Calculated properties

MoSeTe (P-6m2) was studied in rVV10, where its C13 equals 14.51 GPa, its C33 equals 53.27 GPa, its C44 equals 15.07 GPa and its Poisson's ratio (Voigt–Reuss–Hill average) equals 0.236.

Within PBE, TiSiC2 (P-4m2) is found to have a C13 of 130.2 GPa, a C33 of 299.8 GPa, a C44 of 57.26 GPa, a Poisson's ratio (Voigt–Reuss–Hill average) of 0.342, a longitudinal sound velocity vl (polycrystalline) of 8.772 km/s and a transverse acoustic velocity vT in polycrystalline form of 4.294 km/s.

B3PAsSb (P3m1) was studied in PBE, where its C13 equals 37.53 GPa, its C33 equals 313.4 GPa, its C44 equals 101.5 GPa, its Poisson's ratio (Voigt–Reuss–Hill average) equals 0.155, its hardness (Vickers, empirical estimate) equals 16.87 GPa and its longitudinal sound velocity vl (polycrystalline) equals 7.466 km/s.

In2NAs (P-4m2) was studied in PBEsol, where its C13 equals 69.68 GPa, its C33 equals 104.5 GPa, its C44 equals 33.88 GPa, its Poisson's ratio (Voigt–Reuss–Hill average) equals 0.357, its hardness (Vickers, empirical estimate) equals 3.947 GPa and its longitudinal sound velocity vl (polycrystalline) equals 4.339 km/s.

PtNiTe2 (R3m) was studied in LDA, where its C13 equals 52.14 GPa, its C33 equals 75.16 GPa and its C44 equals 28.65 GPa.

Within r2SCAN, ZrTaCN (P4/mmm) is found to have a C13 of 123.1 GPa, a C33 of 575.0 GPa, a C44 of 155.1 GPa, a Poisson's ratio (Voigt–Reuss–Hill average) of 0.236, a longitudinal sound velocity vl (polycrystalline) of 7.172 km/s and a transverse acoustic velocity vT in polycrystalline form of 4.214 km/s.

Within LDA, ordered TlCl0.5Br0.5 (P4/mmm) is found to have a C13 of 25.72 GPa, a C33 of 53.15 GPa, a C44 of 13.13 GPa, a Poisson's ratio (Voigt–Reuss–Hill average) of 0.329, a longitudinal sound velocity vl (polycrystalline) of 2.574 km/s and a transverse acoustic velocity vT in polycrystalline form of 1.299 km/s.

BaHfZn2 (P4/mmm) was studied in r2SCAN, where its C13 equals 41.56 GPa, its C33 equals 100.8 GPa, its C44 equals 31.71 GPa, its Poisson's ratio (Voigt–Reuss–Hill average) equals 0.266, its longitudinal sound velocity vl (polycrystalline) equals 3.523 km/s and its transverse acoustic velocity vT in polycrystalline form equals 1.990 km/s.

Y2GaN3 (I4/mmm) was studied in PBEsol, where its C13 equals 108.7 GPa, its C33 equals 302.9 GPa, its C44 equals 106.1 GPa, its Poisson's ratio (Voigt–Reuss–Hill average) equals 0.232, its longitudinal sound velocity vl (polycrystalline) equals 7.065 km/s and its transverse acoustic velocity vT in polycrystalline form equals 4.172 km/s.

ZnSiN2 (R-3m) was studied in PBE, where its C13 equals 87.13 GPa, its C33 equals 465.4 GPa, its C44 equals 52.88 GPa, its Poisson's ratio (Voigt–Reuss–Hill average) equals 0.291, its longitudinal sound velocity vl (polycrystalline) equals 8.134 km/s and its transverse acoustic velocity vT in polycrystalline form equals 4.415 km/s.

Within PBE+D3(BJ), ordered AlSe0.75S0.25 (P3m1) is found to have a C13 of 9.64 GPa, a C33 of 35.66 GPa, a C44 of 8.92 GPa and a Poisson's ratio (Voigt–Reuss–Hill average) of 0.247.

Within PBE+D3, Ga2AlAs2P (I-4m2) is found to have a C13 of 50.44 GPa, a C33 of 111.4 GPa, a C44 of 55.91 GPa, a Poisson's ratio (Voigt–Reuss–Hill average) of 0.242, a hardness (Vickers, empirical estimate) of 6.662 GPa and a longitudinal sound velocity vl (polycrystalline) of 5.500 km/s.

Within PBEsol, MgZn2Se3 (P3m1) is found to have a C13 of 36.67 GPa, a C33 of 105.2 GPa, a C44 of 17.35 GPa, a Poisson's ratio (Voigt–Reuss–Hill average) of 0.331, a longitudinal sound velocity vl (polycrystalline) of 4.369 km/s and a transverse acoustic velocity vT in polycrystalline form of 2.195 km/s.

CdNaO2 (P4/mmm) was studied in PBEsol, where its C13 equals 48.19 GPa, its C33 equals 218.1 GPa and its C44 equals 39.00 GPa.

LuTlPI (R3m) was studied in PBE+D3(BJ), where its C13 equals 11.09 GPa, its C33 equals 29.52 GPa, its C44 equals 9.01 GPa and its Poisson's ratio (Voigt–Reuss–Hill average) equals 0.249.

AlB2-type TaB2 (P6/mmm) was studied in r2SCAN+rVV10, where its C13 equals 210.2 GPa, its C33 equals 472.7 GPa, its C44 equals 219.2 GPa, its Poisson's ratio (Voigt–Reuss–Hill average) equals 0.235, its longitudinal sound velocity vl (polycrystalline) equals 6.946 km/s and its transverse acoustic velocity vT in polycrystalline form equals 4.091 km/s.

Within PBEsol, WNb3 (P4/mmm) (at the lattice parameters of WMo3) is found to have a C13 of 239.6 GPa, a C33 of 435.0 GPa, a C44 of 48.29 GPa, a Poisson's ratio (Voigt–Reuss–Hill average) of 0.401, a longitudinal sound velocity vl (polycrystalline) of 5.588 km/s and a transverse acoustic velocity vT in polycrystalline form of 2.273 km/s.

Within LDA, ordered Na0.5Li0.5Ta0.5Nb0.5O3 (R3) is found to have a C13 of 77.73 GPa, a C33 of 239.5 GPa, a C44 of 69.91 GPa, a Poisson's ratio (Voigt–Reuss–Hill average) of 0.245, a longitudinal sound velocity vl (polycrystalline) of 6.080 km/s and a transverse acoustic velocity vT in polycrystalline form of 3.533 km/s.

Cd3SSeTe (P3m1) was studied in PBE (remark: doubtful), where its C13 equals 29.20 GPa, its C33 equals 68.21 GPa and its C44 equals 11.80 GPa.

LiSbSe2 (R-3m) was studied in PBE+D3, where its C13 equals 24.06 GPa, its C33 equals 65.30 GPa, its C44 equals 25.02 GPa, its Poisson's ratio (Voigt–Reuss–Hill average) equals 0.237, its longitudinal sound velocity vl (polycrystalline) equals 3.936 km/s and its transverse acoustic velocity vT in polycrystalline form equals 2.309 km/s.

InAl2P2As (P3m1) was studied in PBE, where its C13 equals 35.92 GPa, its C33 equals 139.2 GPa, its C44 equals 32.62 GPa, its Poisson's ratio (Voigt–Reuss–Hill average) equals 0.268, its hardness (Vickers, empirical estimate) equals 5.695 GPa and its longitudinal sound velocity vl (polycrystalline) equals 5.744 km/s.

AuIn3 (P4/mmm) was studied in PBE, where its C13 equals 31.52 GPa, its C33 equals 45.29 GPa, its C44 equals 5.96 GPa, its isotropically averaged Drude plasma energy equals 8.064 eV, its unscreened plasma energy in the basal plane equals 8.301 eV and its bare c-axis plasma frequency ωp,c equals 7.569 eV.

Within PBEsol, cinnabar-type HgSe is found to have a C13 of 26.08 GPa, a C33 of 59.67 GPa, a C44 of 19.21 GPa, a Poisson's ratio (Voigt–Reuss–Hill average) of 0.298, a longitudinal sound velocity vl (polycrystalline) of 2.388 km/s and a transverse acoustic velocity vT in polycrystalline form of 1.282 km/s. In experiments on HgSe (F-43m), the Poisson's ratio is 0.361 (isotropic average of measured elastic constants).

Within LDA, CdInAlO4 (R3m) is found to have a C13 of 134.8 GPa, a C33 of 304.9 GPa, a C44 of 19.24 GPa, a Poisson's ratio (Voigt–Reuss–Hill average) of 0.401, a longitudinal sound velocity vl (polycrystalline) of 5.905 km/s and a transverse acoustic velocity vT in polycrystalline form of 2.402 km/s.